Computed values

Cu2ZnSnSe3Te in #8, biaxial ε∥ = +1.2%, (001) plane
functional: HSEsol+SOC
remark: doubtful
calculated smallest valence-to-conduction band gap at the same k-point: 0.287 eV

intermetallic ZnScZr2 in #99
functional: LDA
E_form: -0.18 eV per atom

manganese zinc carbide (Mn3ZnC) in #221, biaxial ε∥ = +1.2%, (110) plane
functional: MS-B86bl
density of states within about 0.2 eV of the Fermi energy: 0.433 states/eV per atom
spin polarization near EF: -12.20 %
largest on-site spin moment: 3.313 Bohr magnetons
E_strain: 2.225 meV per atom
average in-plane stress (tensile positive): 2.825 GPa
experiment: unstrained Mn3ZnC (Pm-3m): ordered moment 1.3 μB (powder, for Mn, 295 K, neutron diffraction)

HfTeH2 in #160
functional: LDA
C44: 47.71 GPa
Hill-averaged Poisson ratio: 0.237
vL (polycrystal): 4.527 km s⁻¹
transverse elastic wave velocity in the polycrystal: 2.657 km s⁻¹
elastic-constant Debye temperature TD: 371.7 K

GeSi5 in #156, biaxial ε∥ = -1.5%, (0001) plane
functional: LDA
volume: 19.7 Å³ per atom

Ca3PtAl3Sn2 in P-62m
functional: r2SCAN
remark: doubtful: the average over energy may be far from the value at the Fermi level itself, and can even change the other way
density of states within about 0.2 eV of the Fermi energy: 0.353 states/eV per atom

aluminum selenide (Al2Se3) in #9, biaxial ε∥ = +1%, (001) plane
functional: PBEsol
E_strain: 0.948 meV per atom
average in-plane stress (tensile positive): 0.600 GPa

cesium sodium antimonide (CsNa2Sb) in #160
functional: MACE-MPA-0 (machine-learned potential)
frequency of the lowest Γ-point optical mode (negative values denote imaginary frequencies): 33.82 1/cm

Pb2GeSe2Te in #156, lattice fixed to that of Pb2SnSe2Te
functional: r2SCAN
remark: without LO-TO splitting
highest phonon wavenumber at q = 0 (without LO–TO splitting): 156 1/cm

Hg3Zn2Se5 in R3m
functional: PBEsol
unit-cell parameter a: 4.182 angstrom
unit-cell edge length c: 51.79 angstrom
crystal density: 7.158 g cm⁻³
mean NN distance: 2.537 angstrom

Li3PSe4 in #215, lattice fixed to that of Li3PS4
functional: DD-r2SCANH
calculated energy band gap: 3.86 eV

intermetallic V3Zn6Al2Ga in #12, biaxial ε∥ = -2.25%, (001) plane
functional: HSE06
volume: 13.5 Å³ per atom